a (11-20)-oriented ordered Sn0.5Ge0.5S0.5Se0.5 surface in R3m (8.0 Å thick) was studied in HSE06@PBE, where its E_vac − E_VBM equals 4.91 eV.
Within PBE+D3(BJ), a (101) slab of NaGaSe2 (sodium gallium selenide) in I4/mcm (7.4 Å thick) is found to have an E_vac − E_VBM of 5.42 eV.
a (110)-oriented zircon-type LuPO4 surface (9.6 Å thick) was studied in PBEsol, where its E_vac − E_VBM equals 7.57 eV.
Within HSE06, a (11-20)-oriented PbSnSTe surface in R3m (6.6 Å thick) is found to have an E_vac − E_VBM of 4.71 eV.
Within HSE06, a film with its surfaces parallel to the (001) planes of CsCl (cesium chloride) (roughly 11 angstroms thick) is found to have an E_vac − E_VBM of 6.67 eV.
Within PBEsol+D3, a (11-20) slab of greenockite (CdS) (4.1 Å thick) is found to have an E_vac − E_VBM of 6.10 eV. As measured, CdS (P63mc) has an ionisation energy of 7.26 eV (photoemission).
Within PBE, a (10-10) slab of InScS3 (indium scandium sulfide) in P6_3/mmc (3.6 Å thick) is found to have an E_vac − E_VBM of 6.24 eV.
An isolated sheet of MnNiCl4 (manganese nickel chloride) was studied in revPBE, where its E_vac − E_VBM equals 6.31 eV.
Within LDA, the (110) surface of InGaS3 in C2/m (11.0 Å film) is found to have an E_vac − E_VBM of 5.61 eV.
A sheet of InGaSSe in R3m (1 layer) was studied in PBE0@PBE, where its E_vac − E_VBM equals 6.75 eV.
a (110)-oriented beta-Y2Si2O7 surface (10.7 Å thick) was studied in PBEsol, where its E_vac − E_VBM equals 6.37 eV.
A (11-20) slab of Li2NbBiO6 (lithium niobium bismuth oxide) in R-3 (5.2 Å thick) was studied in HSE06@PBE, where its E_vac − E_VBM equals 7.99 eV.
Within PBE, the (010) surface of In3GaSb4 in Cm (6.9 Å film) is found to have an E_vac − E_VBM of 4.61 eV.
An isolated sheet of PbBr2 (lead bromide) in R-3m (3-layer-thick film) was studied in LDA, where its E_vac − E_VBM equals 7.10 eV.
Within HSE06+D3(BJ), a (010)-oriented CdZn2SSe2 surface in Cm (8.1 Å thick) is found to have an E_vac − E_VBM of 6.45 eV.
Within PBE, a film with its surfaces parallel to the (0001) planes of AgCu3O2 (silver copper oxide) (film thickness ~12 Å, plane indexed on the ordered lattice, S replacing the outermost O atoms) is found to have an E_vac − E_VBM of 5.24 eV.